First-principles data

At the SCAN level, Ga2Ru3Ti2 in I4/mmm shows a volume of 14.1 Å³/atom.

According to r2SCAN, Ge2Mo3Si4 in Fmmm has a volume of 13.9 Å³/atom.

At the HSE06 level, ZnSiN2 in I-42d shows a volume of 10.2 Å³/atom.

At the r2SCAN+U level, murdochite-type Mg6MnO8 shows a volume of 9.8 Å³/atom.

At the r2SCANh level, Be15Ge15N32Sc2 in P1 shows a volume of 9.4 Å³/atom.

At the r2SCAN level, LuCdZn2As3 in P-3m1 shows a volume of 22.1 Å³/atom.

According to r2SCAN, As2B3BaN3Zn2 in P321 has a volume of 17.9 Å³/atom.

At the r2SCAN+rVV10 level, PbLu6Bi9Te24 in R3m shows a volume of 34.0 Å³/atom.

At the r2SCAN+rVV10 level, Sc2S3 (discandium trisulfide) in P21/m shows a volume of 21.0 Å³/atom.

At the r2SCAN+rVV10 level, AuNa3 in Cmcm shows a volume of 26.7 Å³/atom.

According to r2SCAN+U+rVV10, VSbO5 in P21/c has a volume of 10.8 Å³/atom.

At the r2SCAN level, CGeLu3 in Cmcm shows a volume of 20.2 Å³/atom.

According to r2SCAN, HfMoNa2O6 in P21/c has a volume of 11.8 Å³/atom.

At the r2SCAN+rVV10 level, Nb2Se3 in P63/mmc shows a volume of 20.2 Å³/atom. As measured, Nb2Se3 (P21/m) has a volume of 20.02 Å³/atom (diffraction).

According to r2SCAN, PtZr4C2Cl3 in R-3m has a volume of 18.7 Å³/atom.

At the r2SCAN level, Au4EuMg2 in I4/mmm shows a volume of 20.0 Å³/atom.

At the r2SCAN level, N5Tb4Zr2 in P3m1 shows a volume of 15.3 Å³/atom.

At the r2SCAN+rVV10 level, Ba2CdO3 in Immm shows a volume of 18.6 Å³/atom.

At the r2SCAN level, CuNdZn in Pnma shows a volume of 19.8 Å³/atom.

According to r2SCAN, Ru3Pt in P-3m1 has a volume of 13.9 Å³/atom.

According to r2SCAN, Co8IrPt23 in P4/mmm has a volume of 14.3 Å³/atom.

According to r2SCAN, Hf7ZrO16 in P1 has a volume of 11.2 Å³/atom.

At the r2SCAN+rVV10 level, Cl4In2S in P-1 shows a volume of 25.4 Å³/atom.

According to r2SCAN+rVV10, Ga3Si4S3 in P-3m1 has a volume of 21.2 Å³/atom.

According to r2SCAN, Tm8Ru3Pt21 in Fm-3m has a volume of 16.6 Å³/atom.

At the r2SCAN level, Nb2O10Sr2TiTl2 in Ccc2 shows a volume of 14.4 Å³/atom.

According to r2SCAN+rVV10, Hg2(HF)(OH)2F2 in P21 has a volume of 11.9 Å³/atom.

According to HSEsol, AsCd3PSe2Sn in Pmm2 has a volume of 27.0 Å³/atom.

At the r2SCAN level, pre-perovskite lead(II) titanate shows a volume of 14.7 Å³/atom. Experimentally, it has a volume of 14.65 Å³/atom (293 K, diffraction).

According to r2SCAN+D4, LaBr2 (lanthanum(II) bromide) in P-3m1 has a volume of 33.6 Å³/atom. Measurements on LaBr2 (P63/mmc) find a volume of 33.71 Å³/atom (diffraction).

At the r2SCAN+rVV10 level, Al7I5Te8 in P1 shows a volume of 34.5 Å³/atom.

At the r2SCAN+rVV10 level, Ag2Te (disilver telluride) in P212121 shows a volume of 22.5 Å³/atom. As measured, Ag2Te (P21/c) has a volume of 22.56 Å³/atom (297 K, diffraction).